DFT results

trigonal GaAlBAs<sub>3</sub> (No. 156) by PBE (remark: without LO-TO splitting) → highest zone-center phonon 613 cm⁻¹
trigonal WGeSi<sub>2</sub>O<sub>8</sub> (No. 156) by PET-OMAD-S (machine-learned potential) (remark: without LO-TO splitting) → highest zone-center phonon 1118 cm⁻¹
hexagonal Ga<sub>3</sub>V<sub>3</sub>N<sub>8</sub> (No. 174) by PET-OMAD-S (machine-learned potential) (remark: without LO-TO splitting) → highest zone-center phonon 917 cm⁻¹
tetragonal Mg<sub>2</sub>ZnSSe<sub>2</sub> (No. 119) by PBE (remark: without LO-TO splitting) → highest zone-center phonon 327 cm⁻¹
orthorhombic Ge<sub>3</sub>Si<sub>5</sub> (No. 35), -1.6% uniaxial strain along [010] by r2SCAN (remark: without LO-TO splitting) → highest zone-center phonon 492 cm⁻¹
trigonal InBNP (No. 156) by LDA (remark: without LO-TO splitting) → highest zone-center phonon 953 cm⁻¹
orthorhombic Sn<sub>2</sub>NTe (No. 25) by PBE (remark: without LO-TO splitting) → highest zone-center phonon 283 cm⁻¹
tetragonal barium titanate (No. 99), on the lattice of PbTiO3 by PBE (remark: without LO-TO splitting) → highest zone-center phonon 689 cm⁻¹; vs experiment: unstrained BaTiO3 (P4mm): highest zone-centre phonon = 515 cm⁻¹ (single crystal, Raman)
In2S3 (R-3c) by PET-MAD-S 1.6 (machine-learned potential) (remark: without LO-TO splitting) → highest zone-center phonon 345 cm⁻¹; vs experiment: In2S3 (tetragonal defect spinel, I41/amd): highest zone-centre phonon = 367 cm⁻¹ (Raman scattering)
monoclinic PTaBr<sub>8</sub> (No. 10) by r2SCAN+D3(BJ)-ATM (remark: without LO-TO splitting) → highest zone-center phonon 259 cm⁻¹
orthorhombic TaW<sub>2</sub>MoSe<sub>8</sub> (No. 25) by GFN1-xTB (tight binding) (remark: without LO-TO splitting) → highest zone-center phonon 302 cm⁻¹
hexagonal V<sub>6</sub>PbGe (No. 187) by PET-OMAD-S (machine-learned potential) (remark: without LO-TO splitting) → highest zone-center phonon 297 cm⁻¹
monoclinic CdSbS<sub>2</sub>Br (No. 12), +1.5% uniaxial strain along [100] by PBEsol (remark: without LO-TO splitting) → highest zone-center phonon 310 cm⁻¹
tetragonal MoCoAl<sub>2</sub> (No. 123) by LDA (remark: without LO-TO splitting) → highest zone-center phonon 387 cm⁻¹
trigonal In<sub>3</sub>P<sub>2</sub>As (No. 156) by PET-OMat-S+D3(BJ) (machine-learned potential) (remark: without LO-TO splitting) → highest zone-center phonon 321 cm⁻¹
orthorhombic Fe<sub>5</sub>Co<sub>2</sub>Pd<sub>2</sub>Pt (No. 38) by EAM (force field) (remark: doubtful: it relaxed to a cell whose proportions differ from the given one's by over 8%; without LO-TO splitting) → highest zone-center phonon 306 cm⁻¹